monoclinic XeC2O4F2 (space group C2/m), biaxial ε_∥ = -3%, (100) plane
functional: rVV10
a-axis lattice constant: 6.484 Å
cell parameter along the b axis: 9.736 Å
unit-cell parameter c: 4.670 Å
density: 2.904 g/cm³
average nearest-neighbor distance: 1.467 Å
minimum first-shell distance around Xe: 2.057 Å

Ti2MoWAg6Al6 (space group Fmmm), -2.4% uniaxial strain along [010]
functional: DFT (PBEsol)
a-axis lattice constant: 7.991 Å
cell parameter along the b axis: 8.014 Å
unit-cell parameter c: 15.78 Å
density: 7.786 g/cm³
average nearest-neighbor distance: 2.754 Å
minimum first-shell distance around Al: 2.721 Å

C6Cl4O2 (space group P21/c)
functional: r2SCAN+D3(BJ)
a-axis lattice constant: 8.515 Å
cell parameter along the b axis: 5.625 Å
unit-cell parameter c: 8.661 Å
density: 2.049 g/cm³
average nearest-neighbor distance: 1.418 Å
conventional unit cell angle β: 106.1 degrees
observed: a = 8.575, b = 5.69, c = 8.7 Å (single crystal, 100 K, single-crystal X-ray diffraction, on the paper's own axes)

Ta3Ru3Pd2 (space group Pmmm), -1.5% biaxial strain in the (100) plane
functional: r2SCAN meta-GGA
a-axis lattice constant: 3.925 Å
cell parameter along the b axis: 3.893 Å
unit-cell parameter c: 7.924 Å
density: 14.52 g/cm³
average nearest-neighbor distance: 2.703 Å
minimum first-shell distance around Ta: 2.648 Å

tetragonal CuIn3As2Se2 (space group P-4m2)
functional: DFT (PBEsol)
a-axis lattice constant: 4.229 Å
unit-cell parameter c: 11.71 Å
density: 5.675 g/cm³
average nearest-neighbor distance: 2.544 Å

rhombohedral platinum (Pt) (space group R-3m), biaxial ε_∥ = +2%, (0001) plane
functional: r2SCAN meta-GGA
a-axis lattice constant: 2.803 Å
unit-cell parameter c: 20.60 Å
density: 20.81 g/cm³
average nearest-neighbor distance: 2.793 Å
minimum first-shell distance around Pt: 2.793 Å
maximum first-shell bond length around platinum: 2.823 Å
observed: unstrained Pt (fc cubic, Fm-3m): density 21.5 g/cm³ (293 K)

monoclinic Cd2HgZnTe4 (space group Pm)
functional: r2SCAN meta-GGA
a-axis lattice constant: 7.483 Å
cell parameter along the b axis: 4.548 Å
unit-cell parameter c: 7.893 Å
density: 6.189 g/cm³
average nearest-neighbor distance: 2.749 Å
conventional unit cell angle β: 90.03 degrees

monoclinic K2Li4LuScSb4 (space group C2/m)
functional: HSE06 hybrid DFT
a-axis lattice constant: 18.88 Å
cell parameter along the b axis: 4.627 Å
unit-cell parameter c: 8.012 Å
density: 4.259 g/cm³
average nearest-neighbor distance: 2.904 Å
conventional unit cell angle β: 115.1 degrees

rhombohedral Ta2W3Mo2 (space group R-3m), biaxial ε_∥ = +1%, (0001) plane
functional: r2SCAN meta-GGA
a-axis lattice constant: 4.552 Å
unit-cell parameter c: 19.26 Å
density: 15.93 g/cm³
average nearest-neighbor distance: 2.724 Å
minimum first-shell distance around Ta: 2.721 Å
maximum first-shell bond length around tantalum: 3.206 Å

tetragonal CoPt6In (space group P4/mmm)
functional: DFT (PBEsol)
remark: not the ground state
a-axis lattice constant: 3.908 Å
unit-cell parameter c: 7.870 Å
density: 18.57 g/cm³
average nearest-neighbor distance: 2.715 Å
minimum first-shell distance around Pt: 2.699 Å
maximum first-shell bond length around platinum: 2.849 Å

Y2ScZn6Al6 (space group Fmmm)
functional: r2SCAN meta-GGA
a-axis lattice constant: 5.685 Å
cell parameter along the b axis: 11.00 Å
unit-cell parameter c: 17.07 Å
density: 4.837 g/cm³
average nearest-neighbor distance: 2.576 Å
minimum first-shell distance around Y: 3.077 Å

HfZrMo4O16 (space group Pm), +1.6% biaxial strain in the (001) plane
functional: r2SCAN meta-GGA
a-axis lattice constant: 7.432 Å
cell parameter along the b axis: 5.985 Å
unit-cell parameter c: 9.072 Å
density: 3.742 g/cm³
average nearest-neighbor distance: 1.785 Å
minimum first-shell distance around Mo: 1.694 Å

monoclinic Li2HfZr3N6 (space group Cm)
functional: HSE06 hybrid DFT
a-axis lattice constant: 16.44 Å
cell parameter along the b axis: 3.232 Å
unit-cell parameter c: 5.601 Å
density: 6.527 g/cm³
average nearest-neighbor distance: 2.179 Å
conventional unit cell angle β: 109.8 degrees

tetragonal Ba2Au6SiGe (space group P4mm), 6 GPa
functional: r2SCAN meta-GGA
a-axis lattice constant: 6.290 Å
unit-cell parameter c: 5.453 Å
density: 11.98 g/cm³
average nearest-neighbor distance: 2.619 Å
minimum first-shell distance around Si: 2.406 Å
maximum first-shell bond length around silicon: 2.471 Å

monoclinic Y8CoAg2 (space group C2/m), ε_[001] = +0.75%, uniaxial
functional: r2SCAN meta-GGA
a-axis lattice constant: 17.40 Å
cell parameter along the b axis: 5.240 Å
unit-cell parameter c: 6.829 Å
density: 5.534 g/cm³
average nearest-neighbor distance: 2.866 Å
minimum first-shell distance around Ag: 2.877 Å

Ca6CTeCl6 (space group P4/mmm)
functional: r2SCAN meta-GGA
a-axis lattice constant: 5.739 Å
unit-cell parameter c: 11.31 Å
density: 2.642 g/cm³
average nearest-neighbor distance: 2.720 Å